DFT results

With MACE-MPA-0 (machine-learned potential), we obtain for CoPtGe2 (100) [Pmn2_1] (3.6 Å film) an E_surf of 1.04 J/m2.

Calculations on IrNiGe2 (010) [P2_1/m] (3.6 Å film) with PW91 yield an E_vac − E_F of 4.67 eV.

Calculations on a sheet of HfSeTe [P3m1] (1 layer) with PBE+D3(BJ) yield a cleavage energy of 0.46 J/m2.

Calculations on a neutral aluminum vacancy (V_Al) (site 3 of 3) in GaAl3O6 [R3] (40-atom cell, from the pure elements) with PBE+D4 (remark: doubtful: it includes the strain energy of another functional's geometry) yield a formation energy E_f of 12.19 eV.

When WP2 (Cmc21) is measured, a = 3.168, b = 11.165, c = 4.975 Å (295 K, X-ray diffraction, on the paper's own axes) and the density is 9.17 g/cm³ (MoP2 type). Calculations on WP2 [Cmc21] with DFT (LDA) yield a lattice parameter along the a axis of 3.142 Å, a cell length b of 11.10 Å, a lattice parameter c of 4.944 Å, a crystallographic density D_x of 9.467 g/cm³, a mean nearest-neighbour distance of 2.259 Å and a shortest interatomic distance d_min of 2.155 Å.

Calculations on MoW2O9 [P-3m1] with DFT-PBEsol (remark: doubtful: the cell and its end members may not have kept one structure) yield an enthalpy of mixing ΔH_mix from the Pm-3m end members WO3 and MoO3 of 1.485 meV atom⁻¹.

As measured, LaHg (Pm-3m) has a volume of 28.25 Å³/atom (diffraction). Calculations on CsCl-type LaHg with DFT-PBE yield a volume of 30.0 Å3/atom.

Calculations on Ag substituting for Cd in CdZn7S8 [P3m1] (1 in 4) with r²SCAN+D3(BJ)-ATM (remark: doubtful: the moment doesn't fit the electron count, so bands are partly filled on this k-mesh) yield a total spin moment per cell of 0.778 μ_B and a highest spin magnetic moment among all atomic sites of 0.132 μ_B.

With DFT-PBE, we obtain for HfVO4 [Cmmm] an electronic DOS in a window of about ±0.4 eV centered on the Fermi energy of 0.413 states/eV per atom, a spin polarization around the Fermi energy of 98.13 % and a highest spin magnetic moment among all atomic sites of 1.028 μ_B.

With MS2, we obtain for a (001) film of LiF (about 10 Å thick, with Na for the outermost Li) an electron affinity (EA) of 0.57 eV.

With DFT-PBEsol, we obtain for a neutral Ge-on-Si antisite (site 1 of 13) in GeSi13 [Cm] (42-atom cell) an average outward breathing displacement of the defect's nearest neighbours of 0.038 Å and a max. displacement of host atoms of 0.038 Å.

With B3LYP, we obtain for HfSn3O8 [P2/m] a calculated largest spacing between adjacent energy levels near the Fermi level of 3.266 eV and a calculated E_LUMO − E_HOMO of 3.266 eV.

Calculations on gallium substituting for silicon (Ga_Si) (site 2 of 7) in Ge3Si7 [Cm] (1 in 21) with DFT (LDA) yield a lattice parameter along the a axis of 6.704 Å, a cell length b of 3.868 Å, a lattice parameter c of 15.99 Å, a mean distance between the dopant and its 4 nearest neighbours of 2.407 Å and a relative change in mean atomic volume of 0.415 %.

With DFT-PBEsol, we obtain for GeSi2C2Sn (100) [I-4m2] (3.5 Å film) an electron affinity (EA) of 3.62 eV.

With DFT-PBEsol, we obtain for the (100) surface of SnGeO4 [I-4m2] (7.8 Å film) an electron affinity (EA) of 5.09 eV.

Calculations on a neutral F interstitial in NaAuF4 [I4/mcm] (24-atom cell) with PBE+D3 yield a total spin moment per cell of 0.965 μ_B and a highest spin magnetic moment among all atomic sites of 0.324 μ_B.

Calculations on the (10-10) surface of Pb6SeTe5 [P-3m1] (3.9 Å film) with DFT-r2SCAN yield a mean nearest-neighbour distance of 2.951 Å, a film thickness t from the outermost nuclear positions of 4.000 Å and a shortest interatomic distance d_min of 2.870 Å.

With DFT-r2SCAN, we obtain for Ge3SiO8 [P2/m] a calculated largest spacing between adjacent energy levels near the Fermi level of 3.072 eV and a calculated E_LUMO − E_HOMO of 3.072 eV.

With DFT-PBEsol, we obtain for CoFe (11-20) [R-3m] (6.2 Å film) an E_surf of 2.75 J/m2.

With DFT-PBEsol, we obtain for Pd2GeSi (100) [Pmn2_1] (7.0 Å film) an E_vac − E_F of 4.63 eV.

In the lab, KCl (Fm-3m) shows an ionisation energy of 8.6 eV (slow-electron absorption). With DFT-HSE06, we obtain for the (001) surface of rock-salt KCl [Fm-3m] (9.4 Å film) an ionization potential of 7.20 eV.

Calculations on InGa2AlO6 [Cm] with SevenNet-0 (machine-learned potential) yield a bulk modulus of 145 GPa.

Calculations on selenium substituting for phosphorus (Se_P) in WP [I4_1md] (1 in 18) with DFT-PBEsol yield a lattice parameter along the a axis of 3.217 Å, a lattice parameter c of 11.15 Å, a mean distance between the dopant and its 6 nearest neighbours of 2.529 Å and a relative change in mean atomic volume of 0.812 %.

Calculations on HfTiGe2Si2 [C2] with DFT-PBEsol yield a shortest interatomic distance d_min of 2.607 Å.

With MACE-MPA-0 (machine-learned potential), we obtain for SnSiGe2 (11-20) [P3m1] (4.1 Å film, hydrogen-capped) an excess energy per unit surface area vs. the bulk and free H2 molecules of 0.224 J/m2.

With DFT-r2SCAN, we obtain for Bi substituting for Sn in SnSi3 [P21/m] (1 in 8) a lattice parameter along the a axis of 6.656 Å, a cell length b of 3.969 Å, a lattice parameter c of 7.083 Å, a mean distance between the dopant and its 4 nearest neighbours of 2.729 Å and a relative change in mean atomic volume of 0.706 %.

With DFT-r2SCAN, we obtain for titanium substituting for indium (Ti_In) (site 1 of 4) in In6N5As [R3] (8.33% Ti) a lattice parameter along the a axis of 6.357 Å, a lattice parameter c of 17.59 Å, a mean distance between the dopant and its 4 nearest neighbours of 1.975 Å and a relative change in mean atomic volume of -1.314 %.

With HSE06@PBE, we obtain for SnSiO4 [Cmmm] a calculated band gap E_g of 3.73 eV.

Calculations on a 2D form of BiSbTe3 [R3m] (1 layer) with PBE+rVV10L (remark: doubtful: it includes the strain energy of another functional's geometry) yield a formation energy from the elements of -0.11 eV atom⁻¹.

With DFT-PBE, we obtain for the (100) surface of SnGe3 [Pmn21] (4.2 Å film, hydrogen-capped) an excess energy per unit surface area vs. the bulk and free H2 molecules of 0.350 J/m2.

Calculations on the (010) surface of In2GaAs2Sb [Imm2] (6.5 Å film) with DFT-PBE yield an E_surf of 0.49 J/m2.

Calculations on a sheet of CrGaS2Br2 [Pmm2] (1 layer) with rev-vdW-DF2 yield an electron affinity (EA) of 5.59 eV.